{"formula": "TiCo7", "sg": "P-6m2, hexagonal", "case": "+1.5% biaxial strain in the (0001) plane", "xc": "GGA-PBEsol", "remark": "doubtful", "electronic DOS in a window of about ±0.2 eV centered on the Fermi energy [states/eV per atom]": 1.092, "spin polarization near the Fermi level [%]": -57.50, "maximum local spin moment [μ_B]": 1.539, "E_strained − E_unstrained [meV/atom]": 6.451, "direction-averaged in-plane stress σip (positive for tension) [GPa]": 6.162}
{"formula": "UGe2", "sg": "Cmmm", "case": "+4.5% biaxial strain in the (100) plane", "lab value": "unstrained UGe2 (orthorhombic, Cmmm): ordered moment 1.4 μB (for U, quoted from earlier experiment)", "xc": "r²SCAN", "electronic DOS in a window of about ±0.2 eV centered on the Fermi energy [states/eV per atom]": 0.891, "spin polarization near the Fermi level [%]": 47.46, "maximum local spin moment [μ_B]": 2.153}